Computed values

Task: estimate the GGA-PBEsol result for GeN8Si5 [Pm] ([100] axis strained uniaxially by +1.5%).
Answer: lattice parameter a 7.793 Å, b-axis length 2.934 Å, cell length c 7.693 Å, crystallographic density Dx 3.556 g/cc, mean NN distance 1.745 Å and shortest center-to-vertex distance in the N coordination polyhedron 1.720 Å

Q: What does GGA-PBE give for iron [I4/mmm] (-3.6% biaxial strain parallel to (110))?
A: The lattice parameter a is 2.422 Å, the cell length c is 3.548 Å, the crystallographic density Dx is 8.939 g/cc, the mean NN distance is 2.422 Å, the shortest center-to-vertex distance in the Fe coordination polyhedron is 2.422 Å and the maximum first-shell bond length around iron is 2.508 Å.
Measurements on unstrained Fe (α, bcc, Im-3m) find a density of 7.87 g/cm³ (298 K).

Task: estimate the GGA-PBEsol result for HfS8Si2Zr [Pmm2] (under 7.5 GPa pressure).
Answer: lattice parameter a 3.326 Å, b-axis length 4.717 Å, cell length c 13.47 Å, crystallographic density Dx 4.575 g/cc, mean NN distance 2.315 Å and avg. NN distance at the S site (2 neighbors) 2.335 Å

Task: estimate the r2SCAN meta-GGA result for FeLa2LiO6 [R-3] (+2.4% biaxial strain parallel to (0001)).
Answer: lattice parameter a 5.581 Å, cell length c 12.89 Å, crystallographic density Dx 6.253 g/cc, mean NN distance 2.000 Å, shortest center-to-vertex distance in the O coordination polyhedron 1.859 Å and maximum first-shell bond length around oxygen 2.073 Å

Task: estimate the GGA-PBEsol result for CoNiPt2 [Cm] ([100] axis strained uniaxially by -1.5%).
Answer: lattice parameter a 8.660 Å, b-axis length 2.673 Å, cell length c 4.532 Å, crystallographic density Dx 16.36 g/cc, mean NN distance 2.564 Å and shortest center-to-vertex distance in the Co coordination polyhedron 2.565 Å

Task: estimate the GGA-PBE result for Pb6SSe5 [P2/m].
Answer: lattice parameter a 7.571 Å, b-axis length 4.372 Å, cell length c 10.71 Å, crystallographic density Dx 7.824 g/cc, mean NN distance 3.074 Å and conventional unit cell angle β 90.01 degrees

Q: What does PBE+D3(BJ) give for Na2La2SbCl5 [I4/mmm]?
A: The lattice parameter a is 6.116 Å, the cell length c is 17.78 Å, the crystallographic density Dx is 3.110 g/cc, the mean NN distance is 2.873 Å, the shortest center-to-vertex distance in the Na coordination polyhedron is 3.093 Å and the maximum first-shell bond length around sodium is 3.203 Å.

Task: estimate the PBE+D3(BJ) result for AlB5P6 [Amm2] (under 1.5 GPa pressure).
Answer: lattice parameter a 6.545 Å, b-axis length 3.268 Å, cell length c 17.47 Å, crystallographic density Dx 2.372 g/cc, mean NN distance 1.878 Å and shortest center-to-vertex distance in the B coordination polyhedron 1.781 Å

Task: estimate the GGA-PBEsol result for ilmenite CdSnO3 [R-3].
Answer: lattice parameter a 5.493 Å, cell length c 14.99 Å, crystallographic density Dx 7.098 g/cc, mean NN distance 2.095 Å, shortest center-to-vertex distance in the O coordination polyhedron 2.061 Å and maximum first-shell bond length around oxygen 2.227 Å
Experiment gives CdSnO3 (R-3) a = 5.453, c = 14.96 Å. Experiment gives CdSnO3 (perovskite type, Pnma) a density of 7.615 g/cm³ (X-ray cell volume).

Task: estimate the GGA-PBEsol result for Al2BN3 [P3m1] (under 3 GPa pressure).
Answer: lattice parameter a 2.926 Å, cell length c 7.176 Å, crystallographic density Dx 3.333 g/cc, mean NN distance 1.715 Å, shortest center-to-vertex distance in the N coordination polyhedron 1.516 Å and maximum first-shell bond length around nitrogen 1.877 Å

Task: estimate the GGA-PBE result for O6SnSr2Zr [Amm2] (under 4 GPa pressure).
Answer: lattice parameter a 8.174 Å, b-axis length 5.826 Å, cell length c 5.826 Å, crystallographic density Dx 5.759 g/cc, mean NN distance 2.210 Å and shortest center-to-vertex distance in the Sr coordination polyhedron 2.873 Å

Q: What does GGA-PBE give for AlCu3Ni2 [Pm] (+1.2% biaxial strain parallel to (001))?
A: The lattice parameter a is 4.417 Å, the b-axis length is 2.658 Å, the cell length c is 12.50 Å, the crystallographic density Dx is 7.586 g/cc, the mean NN distance is 2.511 Å and the shortest center-to-vertex distance in the Ni coordination polyhedron is 2.449 Å.